Computed values

[MS1] monoclinic CdTe5 (P2/m): energy of formation = -0.07 eV/atom
[MACE-MPA-0 (machine-learned potential)] tetragonal CaPd2PSb (I4mm): shear modulus (Hill average) = 16.04 GPa, Young's modulus (Hill average) = 45.02 GPa, elastic constant C11 = 108.4 GPa, elastic constant C12 = 46.35 GPa, elastic constant C13 = 73.63 GPa, elastic constant C33 = 104.9 GPa
[vdW-DF] orthorhombic Mg2C3 (Pnnm), -1.2% (001) biaxial strain: energy relative to the unstrained cell = 2.389 meV/atom, mean in-plane stress, positive in tension = -2.409 GPa
[r2SCAN+SOC] monoclinic Sc3SiTe2 (C2/m): density of states within about 0.4 eV of the Fermi level = 0.406 states/eV per atom
[r2SCAN+rVV10] ZrVGe (I4/mmm): volume = 16.7 Å³/atom
[r2SCAN] monoclinic AgSeO3 (P21/m), +3% (001) biaxial strain: calculated band gap = 0.94 eV
[MACE-MPA-0 (machine-learned potential)] tetragonal Sr3LaFe4C4 (I4mm), lattice parameters set to Ca3LaFe4C4 values (remark: without LO-TO splitting): top optical phonon = 453 cm-1
[PET-OMAD-S (machine-learned potential)] orthorhombic MgGeAsP (I212121): energy of formation = -0.26 eV/atom
[PET-OMAD-S (machine-learned potential)] NaRhSe2 (R-3m): volume = 19.9 Å³/atom
[PET-MAD-S 1.6 (machine-learned potential)] PdAg5 (Cmmm), +0.8% biaxial strain in the (100) plane (remark: without LO-TO splitting): top optical phonon = 162 cm-1
[r2SCAN] hexagonal HfCoP (P-62m), lattice parameters set to NbCoP values: density of states within about 0.2 eV of the Fermi level = 0.558 states/eV per atom
[MACE-MPA-0 (machine-learned potential)] tetragonal CeCuOS (P4/nmm) (remark: without LO-TO splitting): top optical phonon = 381 cm-1
[N12] monoclinic NbAs2 (C2/m), -3% (100) biaxial strain: lowest optical phonon at the zone centre (negative if imaginary) = 128.0 cm⁻¹
[HSE12] rhombohedral Sr2PdPt (R3m): elastic Debye temperature = 125.9 K
[PBEsol] trigonal Mg2CdZnS4 (P3m1): elastic Debye temperature = 288.9 K
[CAM-B3LYP] Sn4TiS4Se6 (P3m1), at 2 GPa: calculated band gap = 3.32 eV
[r2SCAN] hexagonal HfNbC2 (P-6m2): energy of formation = -0.73 eV/atom
[PET-MAD-S 1.6 (machine-learned potential)] Si-III, -2.4% (001) biaxial strain: volume = 17.7 Å³/atom; vs experimental value: unstrained Si (Ia-3): volume 18.26 Å³/atom (diffraction)
[MACE-MPA-0 (machine-learned potential)] tetragonal Ti4Ag3Hg (I4/mmm): elastic constant C44 = 71.86 GPa, Poisson's ratio (Hill average) = 0.349, longitudinal speed of sound in a polycrystal = 4.372 km/s, transverse speed of sound in a polycrystal = 2.107 km/s, elastic Debye temperature = 271.4 K
[r2SCAN] trigonal RbScGeBr6 (P312) (remark: doubtful): mean electron mass = 9.23 m_e
[r2SCAN] rhombohedral Hg5SSeTe3 (R3m), uniaxial strain ε = +1% along [0001]: volume = 32.5 Å³/atom
[PBEsol] monoclinic Cs2SrMg2S4 (C2/m) (remark: without LO-TO splitting): top optical phonon = 385 cm-1
[rVV10] trigonal W2Nb2SSe7 (P3m1): volume = 21.8 Å³/atom
[PBEsol] Ti2AgH2 (I4/mmm), on the lattice of Ti2FeH2: calculated band gap = 0.00 eV
[r2SCAN] tetragonal SrCaSF2 (P4/mmm), SL with (m, n) = (2, 2): density = 3.661 g/cm³, mean distance to the nearest neighbour = 2.510 Å, lattice constant a = 3.795 Å, lattice constant c = 12.45 Å, mean distance from Ca to its 4 nearest neighbours = 2.316 Å, mean distance from Sr to its 4 nearest neighbours = 2.424 Å
[HSE06] Nb3Co2In3 (P-62m): net moment = 0.30 μB/atom
[PET-OMAD-S (machine-learned potential)] tetragonal ZrTaAg (P4/nmm): elastic constant C44 = 59.42 GPa, Poisson's ratio (Hill average) = 0.340, longitudinal speed of sound in a polycrystal = 4.096 km/s, transverse speed of sound in a polycrystal = 2.016 km/s, elastic Debye temperature = 254.2 K
[PBEsol] tetragonal Li2SrSnSe4 (I-42m): volume = 24.7 Å³/atom
[r2SCAN] tetragonal Ti3Ru (P4/mmm): resistivity from phonons at 300 K (in the basal plane) = 38.22 μΩ cm, resistivity from phonons at 300 K (along c) = 64.50 μΩ cm, electron-phonon coupling constant λ = 1.064, electrons' mean free path at 300 K = 2.363 nm
[HSE06] cubic ZrMnCoGe (F-43m), -3% (001) biaxial strain: density = 8.941 g/cm³, mean distance to the nearest neighbour = 2.560 Å, shortest distance from Zr to its first shell of neighbours = 2.560 Å, longest distance from Zr to its first shell of neighbours = 2.560 Å, strain normal to the (001) plane = 2.222 %
[GFN1-xTB (tight binding)] 3R-MoSe2, uniaxial strain ε = -2.4% along [0001] (remark: doubtful: it relaxed to a cell whose proportions differ from the given one's by over 8%): energy relative to the unstrained cell = 2.647 meV/atom, uniaxial stress, positive in tension = -1.872 GPa
[GW (G₀W₀@PBEsol)] CsK4H5 (C2/m): calculated band gap = 5.00 eV